DFT results

C14H8Se2 (space group No. 14) by GW (G0W0 from PBEsol) => calculated smallest direct gap 3.989 eV
TeO2 (space group No. 15) by DD-r2SCANH => calculated smallest direct gap 5.590 eV; vs experiment: TeO2 (alpha-TeO2 (paratellurite), P41212): smallest direct gap 3.79 eV (powder, diffuse reflectance spectroscopy)